According to rVV10, NbCd3 (Pm-3m) has a volume of 20.0 Å³ per atom. When it is measured, the volume is 18.72 Å³/atom (diffraction).